Computed values

When LiNbPt2 in P4/mmm is calculated with RPA@r2SCAN (remark: doubtful: it includes the strain energy of another functional's geometry), the ΔE_f is -0.6 eV per atom.
We ran CHGNet 0.3.0 (machine-learned potential) on D019 Fe3Ga (-2% biaxial strain parallel to (0001)) and found that its volume per atom is 12 Å³ per atom. Measurements on unstrained Fe3Ga (Pm-3m) find a volume of 12.67 Å³/atom (diffraction).
We ran LDA on Y3TiO6 in R3 and found that its electronic DOS in a window of about ±0.2 eV centered on the Fermi energy is 0.537 states/eV per atom, its spin polarization near the Fermi level is 99.68 % and its max. atomic spin moment m_s is 0.865 μB.
When PdPb3P4 in I-42m is calculated with r2SCAN, the ΔE_f is 0.1 eV per atom.
When Ir2InB in Cmcm (under uniaxial strain of -0.5% in the [010] direction) is calculated with PET-OMat-S (machine-learned potential), the strain energy E_s is 0.276 meV/atom and the axial stress under uniaxial loading (tensile positive) is -1.231 GPa.
When nickel monosilicide in Pmmn (+1.8% [010]/[100] shear strain) is calculated with LDA, the electronic DOS in a window of about ±0.2 eV centered on the Fermi energy is 0.270 states/eV per atom, the mean magnitude of the group velocity on the Fermi surface is 5.945 10⁵ m/s, the strain energy E_s is 1.671 meV/atom and the shear stress component is 2.719 GPa.
We ran PBEsol on Ta4Ag in I4/m and found that its bulk modulus B_0 is 189 GPa.
When Rb2NaFeBr6 in Fm-3m is calculated with M06-SX (remark: not the ground state; doubtful: the result may have an error that comes from the set-up or the analysis), the m_e* is 1.28 m0.
When Nb2V2PdIn in Cmm2 (under uniaxial strain of -2.4% in the [010] direction) is calculated with r2SCAN, the volume per atom is 16 Å³ per atom.
We ran MACE-MPA-0 (machine-learned potential) on NiIn5 in I4/mcm and found that its bulk modulus B_0 is 52 GPa.
We ran GW (G0W0 from PBEsol) on BaTiSe3 in P3m1 (+1.5% shear strain between [0001] and [11-20]) and found that its calculated minimum direct band gap is 1.363 eV. In experiments on unstrained BaTiSe3 (P31c), the band gap is 0.2 eV (lowest absorption edge in polarised infrared transmission).
When MgBeCd2Te4 in P3m1 is calculated with PET-MAD-S 1.6 (machine-learned potential), the arithmetic mean of the Voigt and Reuss shear moduli is 14.75 GPa, the E_VRH is 39.41 GPa, the C11 is 58.67 GPa, the C12 is 30.60 GPa, the C13 is 25.48 GPa and the C33 is 82.44 GPa.